{"formula": "LiZrIrSi", "sg": "F-43m", "case": "on the lattice of LiTiIrSi", "xc": "r2SCANh", "computed electronic band gap [eV]": 2.12}
{"formula": "chalcopyrite ZnSiAs2", "case": "uniaxially strained by +2.4% along [001]", "lab value": "unstrained ZnSiAs2 (chalcopyrite, I-42d): band gap = 1.7 eV (298 K)", "xc": "N12", "computed electronic band gap [eV]": 1.09}
{"formula": "Cu5In2", "sg": "Cccm, orthorhombic", "case": "lattice parameters set to Ag5In2 values", "xc": "WC", "computed electronic band gap [eV]": 0.00}
{"formula": "MgNi5", "sg": "P-62m, hexagonal", "xc": "PBEsol+SOC", "computed electronic band gap [eV]": 0.00}
{"formula": "Ge6Se5", "sg": "C2/m, monoclinic", "xc": "HSE06 hybrid DFT", "computed electronic band gap [eV]": 0.00}
{"formula": "ZrIr7", "sg": "Fm-3m, cubic", "case": "uniaxially strained by +1% along [110]", "xc": "r2SCAN meta-GGA", "computed electronic band gap [eV]": 0.00}
{"formula": "InGaWO6", "sg": "P-31c, trigonal", "case": "uniaxially strained by -0.5% along [0001]", "xc": "B3PW91", "computed electronic band gap [eV]": 4.44}
{"formula": "NbCu", "sg": "P4/nmm, tetragonal", "xc": "SCAN", "computed electronic band gap [eV]": 0.00}
{"formula": "Ca6In2O", "sg": "Fm-3m, cubic", "xc": "SCAN+rVV10", "computed electronic band gap [eV]": 0.00}
{"formula": "Y4Ir7Pb6", "sg": "Im-3m", "xc": "r2SCAN meta-GGA", "computed electronic band gap [eV]": 0.00}
{"formula": "SnPt2O6", "sg": "C2/m, monoclinic", "case": "shear strain of +1.5% between the [001] and [010] directions", "xc": "r2SCAN meta-GGA", "computed electronic band gap [eV]": 1.89}
{"formula": "C20H14N4", "sg": "P-1, triclinic", "case": "at a pressure of 6 GPa", "xc": "HSE06+D3", "computed electronic band gap [eV]": 2.41}
{"formula": "Pd5Bi", "sg": "Cmme", "xc": "HSE06 hybrid DFT", "computed electronic band gap [eV]": 0.00}
{"formula": "TiCoSi", "sg": "P-62m, hexagonal", "case": "shear strain of +2.25% between the [11-20] and [0001] directions", "xc": "r2SCAN meta-GGA", "computed electronic band gap [eV]": 0.00}
{"formula": "oP10-FeB4", "case": "-1.5% isotropic strain within the (001) plane", "lab value": "unstrained FeB4 (Pnnm): band gap = 0 eV (a metal, no gap)", "xc": "DFT (PBEsol)", "computed electronic band gap [eV]": 0.00}
{"formula": "Ruddlesden-Popper Ba2ZrO4", "sg": "I4/mmm, tetragonal", "case": "shear strain of +4.5% between the [001] and [100] directions", "xc": "DD-RSH-CAM", "computed electronic band gap [eV]": 5.83}
{"formula": "MgIn2Se2Te2", "sg": "C2, monoclinic", "case": "-2.4% isotropic strain within the (001) plane", "xc": "DFT-LDA", "computed electronic band gap [eV]": 0.84}
{"formula": "Co3Rh5", "sg": "P4/mmm, tetragonal", "xc": "PBEsol+DMFT", "computed electronic band gap [eV]": 0.00}
{"formula": "Co2Pt5Ni3", "sg": "C2/m, monoclinic", "case": "+1.6% isotropic strain within the (001) plane", "xc": "r2SCAN meta-GGA", "computed electronic band gap [eV]": 0.00}
{"formula": "Ga2AsBi", "sg": "I-42d, tetragonal", "case": "at a pressure of 3 GPa", "xc": "DFT (PBEsol)", "computed electronic band gap [eV]": 0.00}
{"formula": "BaRu3Cu2", "sg": "P6/mmm, hexagonal", "xc": "HSEsol", "computed electronic band gap [eV]": 0.00}
{"formula": "STe2", "sg": "Fmm2", "xc": "HSE06+D3(BJ)", "computed electronic band gap [eV]": 0.00}
{"formula": "Sc4H11F", "sg": "Cm, monoclinic", "xc": "N12-SX", "computed electronic band gap [eV]": 0.00}
{"formula": "PbHg5S4Se2", "sg": "P3m1, trigonal", "case": "lattice parameters set to PbCd5S4Se2 values", "xc": "PBE0", "remark": "doubtful", "computed electronic band gap [eV]": 1.05}